Calculations on rutile magnesium fluoride in P42/mnm with BEEF-vdW yield an average volume per atom of 12 Å^3/atom. Measurements on it find a volume of 10.87 Å³/atom (diffraction). With HISS, we obtain for LBO (lithium triborate) (on the r2SCAN structure) a calculated direct band gap of 9.36 eV. When it is measured, the band gap is 7.78 eV (298 K, direct). With vdW-DF3-opt2, we obtain for PdGa in P213 an enthalpy of formation of -0.6 eV/atom. Measurements on PdGa (P213) find a formation enthalpy of -143 kJ/mol, or -0.742 eV per atom (give or take 0.024, by high-temperature direct synthesis calorimetry). With DFT-PBE, we obtain for Pb3O4 (red lead) in P42/mbc an average volume per atom of 20 Å^3/atom. In experiments on it, the volume is 18.20 Å³/atom (293 K, diffraction). Calculations on post-perovskite CaO3Pt with LAK yield an enthalpy of formation of -1.8 eV/atom. Calculations on BaHgS2 in Pmc21 with r²SCANh yield a calculated energy band gap of 2.0 eV. With DFT-PBE, we obtain for orthorhombic vanadium pentoxide in Pmmn an average volume per atom of 14 Å^3/atom. Experiment gives V2O5 (Pmmn) a volume of 12.65 Å³/atom (diffraction). Calculations on carlinite (thallium(I) sulfide) (on the r2SCAN+rVV10 structure) with HSE06 with spin-orbit coupling yield a calculated direct band gap of 1.34 eV. In the lab, it shows a band gap of 1.12 eV (anti-CdI2-type superstructure, optical absorption). With vdW-DF-cx, we obtain for monoclinic sodium nickel oxide an enthalpy of formation of -1.2 eV/atom. With AM05, we obtain for Fe2Ge3 in P-4c2 a net magnetization of 0.0 Bohr magnetons per atom. With DFT-r2SCAN, we obtain for YAG (Y3Al5O12) in Ia-3d a bulk elastic modulus of 188 GPa. When Y3Al5O12 (Ia-3d) is measured, the bulk modulus is 180 GPa. Calculations on Au2Sc in I4/mmm with DFT-HSE06 yield an average volume per atom of 18 Å^3/atom. With MS2, we obtain for hexagonal LaBr3 in P63/m an enthalpy of formation of -2.1 eV/atom. In experiments on LaBr3 (P63/m), the formation enthalpy is -907.2 kJ/mol, or -2.351 eV/atom. Calculations on Pb5Ge3O11 (lead germanate) in P3 with PBE+D3 yield an aggregate shear modulus of 21.0 GPa, a Young's modulus of a randomly oriented polycrystal of 50.7 GPa, a polycrystalline Poisson's ratio ν of 0.205, a C11 of 54.5 GPa, a C12 of 18.0 GPa and a C13 of 8.8 GPa. Experimentally, it has a shear modulus of 23.82 GPa (trigonal, single crystal, 298 K, Hill average of single-crystal constants, adiabatic, ultrasonic pulse), a Poisson's ratio of 0.248 (trigonal, single crystal, 298 K, Hill average of single-crystal constants, adiabatic, resonance), a C11 of 68 GPa (298 K, ultrasonic), a C12 of 25.2 GPa (298 K, ultrasonic pulse superposition) and a C13 of 18.9 GPa (298 K, ultrasonic). Calculations on Y3Ga5O12 (yttrium gallium garnet) in Ia-3d with vdW-DF-cx yield an aggregate shear modulus of 83.8 GPa, a Young's modulus of a randomly oriented polycrystal of 216 GPa, a polycrystalline Poisson's ratio ν of 0.286, a C11 of 273 GPa, a C12 of 116 GPa and a C13 of 116 GPa. Experiment gives it a shear modulus of 92 GPa (garnet, single crystal, average from measured elastic constants, Brillouin scattering), a Young's modulus of 235 GPa (garnet, single crystal, average from measured elastic constants, Brillouin scattering), a Poisson's ratio of 0.28 (garnet, single crystal, average from measured elastic constants, Brillouin scattering), a C11 of 290 GPa (garnet) and a C12 of 117.3 GPa (garnet, single crystal, 300 K). With r²SCANh, we obtain for rutile germanium dioxide in P42/mnm an aggregate shear modulus of 156 GPa, a Young's modulus of a randomly oriented polycrystal of 392 GPa, a polycrystalline Poisson's ratio ν of 0.254, a C11 of 348 GPa, a C12 of 195 GPa and a C13 of 188 GPa. When GeO2 (P42/mnm) is measured, the shear modulus is 150.8 GPa (rutile structure, 298 K, isotropic average), the Young's modulus is 378 GPa (tetragonal), the Poisson's ratio is 0.26 (tetragonal, isotropic average), the C11 is 337.2 GPa (rutile structure, 298 K), the C12 is 188.2 GPa (rutile structure, 298 K) and the C13 is 187.4 GPa (rutile structure, 298 K). Calculations on L21 AlNi2Ta with DFT-PBE yield an average volume per atom of 13 Å^3/atom. Calculations on Ti3AlC2 (titanium aluminum carbide 312) in P63/mmc with vdW-DF-cx yield a C33 of 306 GPa, a C44 of 125 GPa and a C66 of 145 GPa. Calculations on BNaO8Si3 in P-1 with LAK yield an average volume per atom of 11 Å^3/atom. Measurements on BNaO8Si3 (P-1) find a volume of 11.30 Å³/atom (diffraction). With r²SCAN+D4, we obtain for pyrophanite (MnTiO3) in R-3 an average volume per atom of 11 Å^3/atom. When it is measured, the volume is 10.89 Å³/atom (diffraction). Calculations on EuZn2P2 in P-3m1 with r²SCAN+rVV10 yield an average volume per atom of 19 Å^3/atom. With HSE06+D3, we obtain for Ba3ClO10P3 in Pca21 a calculated energy band gap of 7.2 eV. With rev-vdW-DF2, we obtain for phenacite-type lithium molybdate an enthalpy of formation of -2.3 eV/atom. As measured, Li2MoO4 (R-3) has a formation enthalpy of -363.36 kcal/mol, or -2.251 eV/atom (298 K). With r²SCANh, we obtain for MnWO4 (manganese tungstate) in P2/c an average volume per atom of 11 Å^3/atom. Measurements on MnWO4 (P2/c) find a volume of 11.50 Å³/atom (diffraction).